PET-OMAD-S+D3(BJ) (machine-learned potential) gives Ca2CdIBr5 in Cm a volume per atom of 29.7 A^3/atom.
PET-OMAD-S (machine-learned potential) gives orthorhombic TlInS in Cmcm, orthorhombic (remark: without LO-TO splitting) a maximum zone-center phonon frequency (no LO-TO splitting) of 216 cm^-1.
PET-MAD-S 1.6 (machine-learned potential) predicts that monoclinic TiSnSe2Te2 in C2/m, monoclinic (on the lattice of HfSnSe2Te2) (remark: doubtful: it relaxed to a cell whose proportions differ from the given one's by over 8%) has a lowest ω_opt(Γ) (< 0 if imaginary) of -75.81 cm^-1.
In the lab, unstrained Al4CO4 (Cmc21) shows a volume of 12.46 Å³/atom (diffraction). PET-MAD-S 1.6 (machine-learned potential) predicts that orthorhombic Al4CO4 in Cmc2_1, orthorhombic (+1% uniaxial strain along [010]) has a volume per atom of 12.4 A^3/atom.
MACE-MPA-0 (machine-learned potential) gives hexagonal Sc3NiAl3Si2 in P-62m, hexagonal a lowest ω_opt(Γ) (< 0 if imaginary) of 138.8 cm^-1.
As measured, CuGaSeTe (I-42d) has a band gap of 1.4 eV (film, optical transmittance and reflectance). DFT-HSE06 predicts that CuGaSeTe in I212121 (+2.4% biaxial strain in the (100) plane) has a calculated Eg (direct) of 1.044 eV, an energy relative to the unstrained structure of 6.181 meV/atom and an average in-plane stress (σxx + σyy)/2 (tensile > 0) of 1.774 GPa.
MACE-MPA-0 (machine-learned potential) predicts that tetragonal LuScAs2O8 in I-4m2, tetragonal (remark: without LO-TO splitting) has a maximum zone-center phonon frequency (no LO-TO splitting) of 867 cm^-1.
DFT (LDA) gives Hg4ZnS3Se2 in R3m (remark: doubtful: it includes the strain energy of another functional's geometry) a formation enthalpy of -0.29 eV atom⁻¹.